According to PBEsol+D3(BJ), Ca2Cs2AsP (P4mm) has a formation energy from the elements of -0.90 eV atom⁻¹.

At the HSE level, TaGeSi (I4mm) shows a formation energy from the elements of -0.32 eV atom⁻¹.

According to revTPSS, Y3Sb2Se (C2/m) has a density of states within about 0.4 eV of the Fermi energy of 0.316 states/eV per atom.

At the OFR2 level, SrCa2Te3 (strontium calcium telluride) (P-3m1) shows an orientationally averaged effective hole mass (harmonic average) of 0.353 m₀.

At the PET-OMAD-S (machine-learned potential) level, Hg4Mg3S5Se2 (R3m) shows a K0 of 54 GPa.

According to HSE06+BSE, Zr3SnO8 (P-43m) has a ground-state direct-exciton binding energy of 0.674 eV, an excitation energy of the lowest-lying bright excitonic state of 5.208 eV and a refractive index n at 589 nm with electron-hole interaction of 2.228.

According to r²SCAN+SOC, AlGa4N2Sb3 (R3m) has a V/N of 21.4 A^3/atom.

According to rMS-RPBEl, TiHfGaAl intermetallic (Pmmm) has a density of states within about 0.2 eV of the Fermi energy of 0.690 states/eV per atom and an avg. Fermi velocity vF of 4.589 10⁵ m/s.

At the SevenNet-0 (machine-learned potential) level, ZrPtPdZn intermetallic (F-43m) shows a V/N of 16.9 A^3/atom.

Experimentally, Fe3N (P6322) has an ordered moment of 2.2 μB (powder, for Fe, 4.2 K, time-of-flight neutron diffraction). At the DFT-LDA level, Fe3N (P6322) shows a density of states within about 0.2 eV of the Fermi energy of 0.777 states/eV per atom, a spin polarisation of the electronic states near the Fermi level of -38.69 % and a max. atomic spin moment ms of 1.994 Bohr magnetons.

At the r²SCAN level, Ba2As (barium arsenide) (I4/mmm) (+3% biaxial strain in the (100) plane) (remark: without LO-TO splitting) shows a highest Γ-point phonon frequency of 124 1/cm.

At the r²SCAN level, Ba2AlTaO6 (Fm-3m) shows a total (electronic + ionic) dielectric constant of 24.3.

As measured, PtGe (B31, Pnma) has a band gap of 0 eV (a metal, no gap). According to HSE12s, PtGe (platinum germanide) (P4/nmm) has a calculated energy band gap of 0.00 eV.

At the SCAN level, Mo3W5 (Cmmm) shows a calculated energy band gap of 0.00 eV.

According to GGA-PBEsol, NbIrNiZn intermetallic (I-4m2) has an elastic constant C13 of 198.2 GPa, an elastic constant C33 of 350.8 GPa, an elastic constant C44 of 98.86 GPa, an isotropically averaged Drude plasma energy of 1.745 eV, a ħω_p,ab of 1.889 eV and a mean ρ0 × λ over crystal directions of 58.08 10⁻¹⁶ Ω m².

According to PET-OMat-S (machine-learned potential), Fe8In intermetallic (I4/mmm) (remark: without LO-TO splitting) has a highest Γ-point phonon frequency of 316 1/cm.